Simulation summary

We ran GGA-PBEsol on the hafnium niobium chromium nitride Hf₂Nb₂CrN₅ in #139 (+1.2% isotropic strain within the (001) plane) and found that its magnetic moment is 0.21 μB per atom. We ran GGA-PBEsol on intermetallic MnFe₂Ni₉ in #65 and found that its magnetic moment is 1.22 μB per atom. When B20 MnSi (-0.75% isotropic strain within the (001) plane) is calculated with GGA-PBEsol, the magnetic moment is 0.44 μB per atom. In experiments on unstrained MnSi (B20, P213), the saturation moment per atom is 0.2 μB (spontaneous moment per Mn; helimagnetic in zero field). When intermetallic Mn₂Co₅Ni in #123 is calculated with LAK, the magnetic moment is 2.04 μB per atom. We ran HSE06 hybrid DFT on the neodymium nickel oxide Nd₂NiO₄ in #139 (remark: not the ground state) and found that its magnetic moment is 1.14 μB per atom. We ran PW91 on layered LiNiO₂ in #166 (-1.5% isotropic strain within the (0001) plane) and found that its magnetic moment is 0.25 μB per atom. We ran rev-vdW-DF2 on MnPS3 in C2/m (-1.5% uniaxial strain along [010]) and found that its magnetic moment is 0.00 μB per atom. When the cobalt nickel titanium oxide CoNiTi₂O₆ in #146 (uniaxial ε_[0001] = +3.6%, ε⊥ = 0) is calculated with HSE03 (remark: not the ground state), the magnetic moment is 0.50 μB per atom. We ran GGA-PBE on TiVO4 in Pnc2 and found that its magnetic moment is 0.17 μB per atom. When the titanium chromium nitride TiCrN₂ in #123 is calculated with optB86b-vdW, the magnetic moment is 0.60 μB per atom. We ran DFT-LDA on the vanadium manganese oxide VMn₃O₈ in #47 (+1.5% biaxial strain in (010), no Poisson relaxation) and found that its magnetic moment is 0.29 μB per atom. We ran DFT-LDA on Mn₂AsCl in #99 (remark: not the ground state) and found that its magnetic moment is 0.72 μB per atom. When the cesium manganese iodide CsMnI₃ in #194 is calculated with revTPSS, the magnetic moment is 0.00 μB per atom. When the titanium niobium oxide TiNbO₄ in #119 is calculated with GGA-PBEsol, the magnetic moment is 0.10 μB per atom. When the copper iron titanium selenide Cu₂FeTiSe₄ in #121 is calculated with AM05, the magnetic moment is 0.00 μB per atom. When MnCoO2 in I41/amd is calculated with PW91, the magnetic moment is 1.72 μB per atom. We ran GGA-PBE on a sheet of MnPSe3 (remark: not the ground state) and found that its magnetic moment is 0.91 μB per atom. We ran GGA-PBE on the tantalum nickel boride Ta₃Ni₃B in #227 and found that its magnetic moment is 0.00 μB per atom. When the cadmium tin copper oxide Cd₂SnCuO₄ in #25 is calculated with GGA-PBEsol, the magnetic moment is 0.12 μB per atom. We ran WC on intermetallic MnFePd₆ in #123 (using the MnFeNi₆ cell parameters) and found that its magnetic moment is 1.02 μB per atom. When intermetallic FePd in #166 (-1% isotropic strain within the (10-10) plane) is calculated with WC, the magnetic moment is 1.62 μB per atom. In the lab, unstrained FePd (alloy, Fm-3m) shows a saturation moment per atom of 1.685 μB (magnetic induction). We ran HSEsol on the manganese zinc sulfide Mn₂ZnS₃ in #71 (uniaxial ε_[001] = +4.5%, ε⊥ = 0) (remark: not the ground state) and found that its magnetic moment is 1.67 μB per atom. We ran GGA-PBE on the lithium nickel cobalt oxide Li₂NiCo₃O₈ in #160 (pressurized to 3 GPa) and found that its magnetic moment is 0.06 μB per atom. When SbVS₄ in #187 is calculated with PBE+D3(BJ), the magnetic moment is 0.13 μB per atom. When V₃SiO₈ in #23 is calculated with PBE+U, the magnetic moment is 0.25 μB per atom. We ran WC on the cobalt platinum boride CoPtB in #69 and found that its magnetic moment is 0.35 μB per atom. We ran GGA-PBEsol on intermetallic Mn₃Fe₅ in #229 and found that its magnetic moment is 1.70 μB per atom. We ran rev-vdW-DF2 on LiAuReCl6 in R3 and found that its magnetic moment is 0.33 μB per atom. When the lanthanum chromium germanide LaCrGe₃ in #194 (-2% isotropic strain within the (0001) plane) is calculated with r2SCAN+rVV10, the magnetic moment is 0.38 μB per atom. As measured, unstrained LaCrGe3 (hexagonal, P63/mmc) has a saturation moment per atom of 0.25 μB. We ran rVV10 on FeC₂N₂S₂ in #2 and found that its magnetic moment is 0.00 μB per atom. We ran GGA-PBEsol on the manganese nickel nitride Mn₃NiN in #123 and found that its magnetic moment is 0.92 μB per atom. When Fe2Co2PtNi3 in P4mm (-1% uniaxial strain along [001]) is calculated with GGA-PBE, the magnetic moment is 1.40 μB per atom.